We ran HSE06, with the vacuum from r²SCAN+rVV10 on the (0 1 0) NeAs4XeO6 surface (No. 8) and found that its IP (HSE06) is 6.82 eV and its E_vac − E_CBM (HSE06, most stable face) is 1.29 eV.
When the (1 0 0) ZnSbO2Br surface (No. 99) is calculated with HSE06, with the vacuum from r²SCAN+rVV10, the IP (HSE06) is 7.25 eV and the HSE06 electron affinity is 4.28 eV.
When the (0 0 1) GaCl2 surface (No. 52) (against: Si) is calculated with HSE06, with the vacuum from r²SCAN+rVV10, the IP (HSE06) is 7.61 eV and the HSE06 electron affinity is 3.06 eV.
When the (001) surface of UO2(SO4) (P-1) is calculated with HSE06, with the vacuum from r²SCAN+rVV10, the IP (HSE06) is 10.07 eV and the E_vac − E_CBM (HSE06, most stable face) is 5.72 eV.
We ran HSE06, with the vacuum from r²SCAN+rVV10 on the (1 1 0) GaSbO4 surface (No. 113) and found that its IP (HSE06) is 9.05 eV and its E_vac − E_CBM (HSE06, most stable face) is 6.40 eV.
When the (001) surface of PbCrO4 (I41/a) is calculated with HSE06, with the vacuum from r²SCAN+rVV10, the IP (HSE06) is 7.62 eV and the HSE06 electron affinity is 5.06 eV.
We ran HSE06, with the vacuum from r²SCAN+rVV10 on the (10-11) surface of HgZn2F6 (P-31m) and found that its IP (HSE06) is 9.47 eV and its E_vac − E_CBM (HSE06, most stable face) is 5.39 eV.
We ran HSE06, with the vacuum from r²SCAN+rVV10 on the (1 1 0) Pb2SnClF5 surface (No. 99) and found that its IP (HSE06) is 6.85 eV and its E_vac − E_CBM (HSE06, most stable face) is 3.12 eV.
Experimentally, SiC (cubic, F-43m) has an ionisation energy of 7 eV (photoemission threshold) and an electron affinity of 4 eV (300 K, electron photoemission). When the (1 1 0) 3C-SiC surface (No. 216) is calculated with HSE06, with the vacuum from r²SCAN+rVV10, the IP (HSE06) is 6.58 eV and the E_vac − E_CBM (HSE06, most stable face) is 4.35 eV.
We ran HSE06, with the vacuum from r²SCAN+rVV10 on the (001) surface of Li2SrSnS4 (I-42m) and found that its IP (HSE06) is 6.11 eV and its HSE06 electron affinity is 2.46 eV.
When the (110) surface of CuBS2 (I-42d) is calculated with HSE06, with the vacuum from r²SCAN+rVV10, the IP (HSE06) is 5.89 eV and the E_vac − E_CBM (HSE06, most stable face) is 3.15 eV.
We ran HSE06, with the vacuum from r²SCAN+rVV10 on the (1 1 0) sulvanite-type Cu3TaTe4 surface and found that its IP (HSE06) is 4.79 eV and its E_vac − E_CBM (HSE06, most stable face) is 3.14 eV.
When the (0001) ordered ZnPSe1.5S1.5 surface (No. 148) (against: water) is calculated with HSE06, with the vacuum from r²SCAN+rVV10, the IP (HSE06) is 6.33 eV and the HSE06 electron affinity is 3.83 eV.
When the (001) surface of NaHgCl3 (Pnma) is calculated with HSE06, with the vacuum from r²SCAN+rVV10, the IP (HSE06) is 7.66 eV and the E_vac − E_CBM (HSE06, most stable face) is 3.63 eV.
We ran HSE06, with the vacuum from r²SCAN+rVV10 on the (1 1 0) Ag3TaSe4 surface (No. 215) and found that its IP (HSE06) is 5.20 eV and its HSE06 electron affinity is 2.70 eV.
When the (1 1 0) chalcopyrite CuAlTe2 surface is calculated with HSE06, with the vacuum from r²SCAN+rVV10, the IP (HSE06) is 5.42 eV and the HSE06 electron affinity is 3.15 eV.
We ran HSE06, with the vacuum from r²SCAN+rVV10 on the (0001) K3Au3As2 surface (No. 166) and found that its IP (HSE06) is 2.77 eV and its HSE06 electron affinity is 1.38 eV.
We ran HSE06, with the vacuum from r²SCAN+rVV10 on the (11-20) surface of PbSb2O6 (P-31m) and found that its IP (HSE06) is 7.34 eV and its HSE06 electron affinity is 3.94 eV.
When the (0001) ZrCl2 surface (No. 166) is calculated with HSE06, with the vacuum from r²SCAN+rVV10, the IP (HSE06) is 4.25 eV and the E_vac − E_CBM (HSE06, most stable face) is 2.90 eV.
When the (0 1 0) PBr5 surface (No. 57) is calculated with HSE06, with the vacuum from r²SCAN+rVV10, the IP (HSE06) is 6.76 eV and the E_vac − E_CBM (HSE06, most stable face) is 3.82 eV.
We ran HSE06, with the vacuum from r²SCAN+rVV10 on the (0001) GaAlPSe surface (No. 164) and found that its IP (HSE06) is 4.93 eV and its HSE06 electron affinity is 3.21 eV.
When the (0001) ilmenite-type MgSnO3 surface (No. 148) is calculated with HSE06, with the vacuum from r²SCAN+rVV10, the IP (HSE06) is 6.92 eV and the HSE06 electron affinity is 2.35 eV.
Experimentally, BiI3 (R-3) has an ionisation energy of 6 eV (film, ultraviolet photoelectron spectroscopy). We ran HSE06, with the vacuum from r²SCAN+rVV10 on the (0001) BiI3 surface (No. 162) and found that its IP (HSE06) is 6.60 eV and its HSE06 electron affinity is 3.84 eV.
When the (10-1) surface of PbSnP2S6 (P21) is calculated with HSE06, with the vacuum from r²SCAN+rVV10, the IP (HSE06) is 5.93 eV and the E_vac − E_CBM (HSE06, most stable face) is 3.51 eV.
We ran HSE06, with the vacuum from r²SCAN+rVV10 on the (0 0 1) CuAu-ordered CuAlS2 surface (against: water) and found that its IP (HSE06) is 5.47 eV and its HSE06 electron affinity is 2.54 eV.
We ran HSE06, with the vacuum from r²SCAN+rVV10 on the (11-20) Zn3SbI3 surface (No. 160) and found that its IP (HSE06) is 5.31 eV and its HSE06 electron affinity is 3.28 eV.
Measurements on GaTe (C2/m) find an ionisation energy of 4.95 eV. We ran HSE06, with the vacuum from r²SCAN+rVV10 on the (2 0 -1) monoclinic GaTe surface and found that its IP (HSE06) is 4.91 eV and its E_vac − E_CBM (HSE06, most stable face) is 3.39 eV.
When the (10-10) NaLiTiF6 surface (No. 149) (against: InP) is calculated with HSE06, with the vacuum from r²SCAN+rVV10, the IP (HSE06) is 10.10 eV and the HSE06 electron affinity is 2.84 eV.
When the (0 0 1) K2CdI2F2 surface (No. 139) is calculated with HSE06, with the vacuum from r²SCAN+rVV10, the IP (HSE06) is 6.95 eV and the HSE06 electron affinity is 3.20 eV.
When the (0001) K3Ag3As2 surface (No. 166) is calculated with HSE06, with the vacuum from r²SCAN+rVV10, the IP (HSE06) is 2.87 eV and the HSE06 electron affinity is 1.23 eV.
When the (0 0 1) LuTaO4 surface (No. 88) (against: SiC) is calculated with HSE06, with the vacuum from r²SCAN, the IP (HSE06) is 8.74 eV and the HSE06 electron affinity is 2.70 eV.
When the (1 0 0) TlBiCl6 surface (No. 12) is calculated with HSE06, with the vacuum from r²SCAN+rVV10, the IP (HSE06) is 8.21 eV and the HSE06 electron affinity is 5.79 eV.